Computed values

Task: estimate the r2SCAN+SOC result for cubic Laves phase YCo2 (Fd-3m).
Answer: net spin magnetization 0.51 T
When YCo2 (amorphous) is measured, the saturation moment per atom is 1.07 μB (per Co atom, extrapolated to 0 K).

Task: estimate the r2SCAN shifted to the HSE06 gap result for GeV4S8 (F-43m).
Answer: long-wavelength refractive index 3.39, ε_inf 11.5, real part of the complex refractive index at 589 nm 3.29, direct-transition absorption onset at α = 1 × 10⁴ cm⁻¹ 1.21 eV, calculated onset energy in excess of the band gap Eg 0.18 eV and direct-transition absorption onset at α = 10 × 10⁴ cm⁻¹ 1.38 eV
In experiments on it, the electronic permittivity is 12.6 (cubic lacunar spinel, single crystal, 100 K, infrared reflectivity).